Nb4AlGeC2 [P-6m2]; r2SCAN meta-GGA; net magnetic moment 0.00 μB per atom
ScTiB2Cl2 [P3m1], wavelength: 633, thickness: 10; PBEsol, from the optical spectrum; plasma energy of the free electrons 2.91 eV
InTeCl [P213]; r²SCAN+rVV10; net magnetic moment 0.00 μB per atom
Ba6PdPt [P312]; r2SCAN meta-GGA; width of the hyperbolic range of photon energy 0.00 eV; chroma C* 18; lightness L* 79; redness a* -3; yellowness b* 18; least plasma energy over polarisations 1.86 eV
MgScAlO4 [R3m]; r2SCAN meta-GGA; static dielectric constant 12.0
BaZnPF [P4/nmm]; HSE06 hybrid DFT; calculated least direct gap 1.22 eV
Na3CrF6 [Fm-3m]; r²SCAN+U (remark: the magnetic order is undecided); net magnetic moment 0.30 μB per atom
CsSn2I4Cl [I4/mcm]; r2SCAN meta-GGA; hole mass in the heaviest direction 5.72 mₑ; density-of-states mass of the holes 7.53 mₑ; holes' distance to the next band at their edge 0.31 eV; holes' least distance to the next band, among the states near their edge 0.00 eV; ratio of the heavier carrier's mean mass to the lighter one's 2.63; mean mass of the heavier carrier 1.95 mₑ
BaTi2O5 [Cmmm]; r2SCAN meta-GGA; volume 12.0 Å³ per atom [experiment: BaTi2O5 (C2): volume = 12.70 Å³/atom (293 K, diffraction)]
RbCuSe [Cmcm]; HSE06 hybrid DFT; formation energy -0.80 eV per atom
Rb2CdZnP2 [Pmm2], gap: HSE06, wavelength: 589, thickness: 500; r²SCAN with independent particles and HSE06's gap, at 589 nm; refractive index at 589 nm 2.99; birefringence at 589 nm 1.075
KB5C [Pnma]; an independent-particle absorption spectrum (r²SCAN+rVV10, shifted to HSE06's gap); electronic permittivity by independent particles 5.95; long-wave birefringence by independent particles 0.038; long-wave refractive index by independent particles 2.44; spread of the onset of absorption between polarisations 1.26 eV; calculated height of the onset of absorption above the band gap 1.48 eV
PtSnS [R3]; r²SCAN+rVV10; density 9.94 g/cm³; energy above competing phases -118 meV/atom; cohesive energy 4.90 eV/atom [experiment: PtSnS (orthorhombic): density = 10.06 g/cm³ (X-ray density)]
Sc2Mo3Ge4 [Pnma]; r²SCAN, from the optical spectrum; plasma energy of the free electrons 1.35 eV
NaLi2S [P-3m1]; r2SCAN meta-GGA; density 1.32 g/cm³; energy above competing phases 96 meV/atom; cohesive energy 2.83 eV/atom; states at Fermi level 0.20 per eV per atom
Y2CI2 [P-3m1]; HSE06 hybrid DFT; calculated band gap 1.17 eV
Cu3AsSe4 [I-42m]; anisotropic Eliashberg theory in PBEsol; superconducting temperature by anisotropic Eliashberg theory 0.0 K
Ra2YSbO6 [Fm-3m]; HSE06 hybrid DFT; calculated least direct gap 5.44 eV
KCu4Se3 [P4/mmm]; r²SCAN, from the Fermi surface; mean plasma frequency 2.26 eV
Ti2V2BeC4 [P3m1]; DFT-LDA; calculated band gap 0.00 eV
2H-LiTaSe2 [P63/mmc]; HSE06 with spin-orbit coupling; excess of the least direct gap over the band gap by HSE06 with spin-orbit coupling 0.56 eV; narrowing of HSE06's band gap by spin-orbit coupling 0.04 eV
K2Na(BF4)3 [P-3c1]; r²SCAN+rVV10; volume 14.0 Å³ per atom
VSbO4 [C2/c]; r²SCAN+rVV10 (remark: without LO-TO splitting); highest zone-center phonon frequency 931 cm⁻¹
Ba2PCl [R-3m]; r²SCAN+rVV10; change of the mean refractive index with pressure 33.94 10⁻³ per GPa; largest stress-optic coefficient 21.26 per TPa; largest acousto-optic figure of merit for longitudinal sound 84.3 10⁻¹⁵ s³/kg; largest Brillouin figure n⁷p²/ρv 1227.4 10⁻⁹ m² s/kg